SrMgZn2Ge2 (C2/m) was studied in PBEsol, where its volume per atom equals 20 Å³ per atom. Within LDA, Ge2SSe3 (C2) is found to have a volume per atom of 24 Å³ per atom. Within LDA, TiMoSSe3 (P3m1) (+0.8% biaxial strain in the (0001) plane) is found to have a volume per atom of 20 Å³ per atom. Within rev-vdW-DF2, 2H-WS2 (P63/mmc) is found to have a volume per atom of 18 Å³ per atom. Measurements on WS2 (P63/mmc) find a volume of 17.68 Å³/atom (diffraction). TiTaMo6 (Amm2) was studied in PBEsol, where its volume per atom equals 16 Å³ per atom. Within SCAN+rVV10, Hf2GaC (R-3m) is found to have a volume per atom of 16 Å³ per atom. Within HSE06, Ir2ZnAl (Fm-3m) is found to have a volume per atom of 13 Å³ per atom. Within r²SCAN, AuAg2 (Immm) is found to have a volume per atom of 17 Å³ per atom. Within r2SCAN+SOC, IrZnIn2 (P6_3/mmc) is found to have a volume per atom of 18 Å³ per atom. Within PET-OMat-S (machine-learned potential), BaSrMg2SeS3 (Pmm2) is found to have a volume per atom of 26 Å³ per atom. Within PET-OMAD-S (machine-learned potential), Ba2NF (R-3m) (at 2 GPa) is found to have a volume per atom of 22 Å³ per atom. YNbSe4 (C2/c) (-2% biaxial strain in the (010) plane) was studied in r²SCAN, where its volume per atom equals 24 Å³ per atom. Cs2LiTlCl6 (Fm-3m) was studied in SevenNet-l3i5 (machine-learned potential), where its volume per atom equals 30 Å³ per atom. Within MACE-MPA-0 (machine-learned potential), MoRu3RhAl3 (Amm2) is found to have a volume per atom of 14 Å³ per atom. Within MACE-MPA-0 (machine-learned potential), Co2CuSi2 (P4/mbm) is found to have a volume per atom of 11 Å³ per atom. BaAgSeF (P4/nmm) (+2% uniaxial strain along [100]) was studied in HSE06, where its volume per atom equals 23 Å³ per atom. Ba2SrMg2P4 (C2/m) was studied in r2SCAN+rVV10, where its volume per atom equals 26 Å³ per atom. Within r²SCAN, Y2InGaN4 (Amm2) is found to have a volume per atom of 16 Å³ per atom. SrCaPb2TeSe3 (Pm) was studied in HSE06, where its volume per atom equals 31 Å³ per atom. Cu2GaS3 (Cm) was studied in r²SCAN, where its volume per atom equals 18 Å³ per atom. Within PBEsol, ScIn3GaN5 (R3m) is found to have a volume per atom of 14 Å³ per atom. Within HSE06, GeSi7C2 (R3m) is found to have a volume per atom of 16 Å³ per atom. Au2SnBr6 (R-3) (at 4 GPa) was studied in SevenNet-0+D3(BJ) (machine-learned potential), where its volume per atom equals 25 Å³ per atom. Within AM05, VSi2 (Fddd) is found to have a volume per atom of 12 Å³ per atom. When VSi2 (P6422) is measured, the volume is 12.82 Å³/atom (diffraction). Within PBEsol, CsRbTe2 (Pmc2_1) (-1% biaxial strain in the (001) plane) is found to have a volume per atom of 40 Å³ per atom. Mg3Hg2O5 (C2/m) was studied in PET-OMat-S (machine-learned potential), where its volume per atom equals 12 Å³ per atom. Within PBEsol, La3LuO6 (P3m1) (+2.4% uniaxial strain along [0001]) is found to have a volume per atom of 15 Å³ per atom. Within PET-MAD-S 1.6 (machine-learned potential), HfIrCu (Cmcm) (-0.75% biaxial strain in the (010) plane) is found to have a volume per atom of 16 Å³ per atom. Within r²SCAN, CaO (P6_3/mmc) is found to have a volume per atom of 14 Å³ per atom. In experiments on CaO (Fm-3m), the volume is 13.91 Å³/atom (diffraction). SnSiO4 (I-4) (at 5 GPa) was studied in r²SCAN, where its volume per atom equals 14 Å³ per atom. Within SevenNet-0 (machine-learned potential), monoclinic Ga2S3 (Cc) (+2.4% biaxial strain in the (001) plane) is found to have a volume per atom of 23 Å³ per atom. In the lab, unstrained Ga2S3 (Cc) shows a volume of 21.34 Å³/atom (294 K, diffraction). Rb3Sc3Te4Se2 (C2/m) was studied in r2SCAN+D3(BJ)-ATM, where its volume per atom equals 32 Å³ per atom.